formula, space group, system, method, computed direct band gap [eV], experiment
HfZrO4, Pmmn, "(010) surface, 5.4 Å film", LAK, 2.943, -
Hf2ZrSSe5, No. 8, "ultrathin sheet, N = 2 layers", rev-vdW-DF2, 0.649, -
MgZnO2, -, "(010) film, about 11 Å thick ({10-10} on the underlying hexagonal axes)", optB88-vdW, 1.784, -
Na2Se, -, "(110)-oriented slab, ~10 Å thick, outermost Na replaced by Li", HSE06@PBE, 3.212, -
Rb2SnO2, No. 19, "(100) facet, d_slab = 5.9 Å", HSE06+D3(BJ), 2.608, -
chalcopyrite CuGaSe2, -, "(110) facet, d_slab = 4.0 Å", HSE06+D3(BJ), 2.783, "bulk CuGaSe2 (chalcopyrite, I-42d): band gap 1.67 eV (direct)"
diamond-cubic Ge, Fd-3m, "(111) surface, 19.7 Å film, hydrogen-capped", PBE, 0.386, -
chalcopyrite CuTlSe2, -, "(110) facet, d_slab = 6.2 Å", PBEsol, 0.263, -
beta-Ga2O3, C2/m, "(100) surface, 12.1 Å film", HSE06@PBE, 3.653, "bulk Ga2O3 (β, C2/m): smallest direct gap 4.9 eV (ARPES)"
HfZrSe4, P21/m, -, PBEsol, 0.725, -
Ge2N2O, Cc, "(010) surface, 10.8 Å film", HSE06@PBE, 3.290, -
WSSe, No. 160, "ultrathin sheet, N = 3 layers", HSE06@PBE, 1.242, "WSSe (alloy, P63/mmc): optical gap 1.77 eV (1 layer, micro-photoluminescence peak)"
rutile SnO2, P42/mnm, -, r2SCAN+rVV10, 1.668, band gap 3.6 eV (tetragonal)
MoAsF, R3m, "sheet, 2 layers", HSE03, 1.695, -
rhombohedral GeSe, No. 160, "ultrathin sheet, 1 ML", LDA (VWN), 2.435, "GeSe (Pnma): smallest direct gap 1.52 eV (nanostructure, 4 layers, diffuse reflectance)"
orthorhombic ZnSb, Pbca, "(001) surface, 4.0 Å film", r2SCAN, 1.364, -
orthorhombic GeS, -, "ultrathin sheet, N = 2 layers", HSE06, 2.300, "bulk GeS (Pnma): smallest direct gap 1.7 eV (single crystal, 20 K, photoreflectance)"
Bi3SbTe6, No. 6, -, PBE+D3(BJ), 0.242, -
ScBS3, No. 119, "(100) facet, d_slab = 6.8 Å", PBE, 0.220, -
SnGe2SeTe2, No. 156, "(11-20) facet, d_slab = 6.3 Å", HSE06@PBE, 1.216, -
δ-GaSe, P63mc, "sheet, 2 layers", PBE+D3(BJ), 1.554, "GaSe (P63mc): band gap 3.5 eV (film, 1 layer, 77 K, scanning tunnelling spectroscopy)"
CdS, P63/mmc, "(10-10) surface, 6.6 Å film", PBEsol, 0.866, bulk CdS (P63mc): band gap 2.5 eV (298 K)
hexagonal Na3Sb, -, -, HSE06@PBE, 1.019, "band gap 1.1 eV (hexagonal, n-type photocathode)"
r-BN, R3m, "sheet, 3 layers", r2SCAN+rVV10, 5.110, "BN (hexagonal (layered), P63/mmc): smallest direct gap 6.42 eV (film, 300 K, photocurrent excitation spectroscopy)"
CdI2-type HfSe2, -, -, PBE0@PBE, 2.952, "smallest direct gap 2.02 eV (1T, reflectivity)"
monoclinic GaAlO3, -, "(100) facet, d_slab = 11.8 Å", PBE, 2.978, "GaAlO3 (alloy, R-3c): band gap 6.45 eV (film, XPS energy-loss onset)"
ordered GaAs0.4Sb0.6, No. 44, "(100) facet, d_slab = 8.4 Å", PBEsol, 0.702, -
Al2PAs, Cm, "(010) surface, 17.9 Å film", PBE0@PBE, 2.823, -
CaCdCl4, No. 12, -, LDA (VWN), 3.469, -
β-GaS, P63/mmc, "sheet, 2 layers", LDA, 1.955, "bulk GaS (hexagonal layered, P63/mmc): smallest direct gap 3.1 eV"
Al2PSb, R3m, "(11-20) surface, 18.5 Å film", HSE06, 1.421, -
cubic K2PtBr6, Fm-3m, "(111) surface, 17.3 Å film", HSE06@PBE, 2.257, -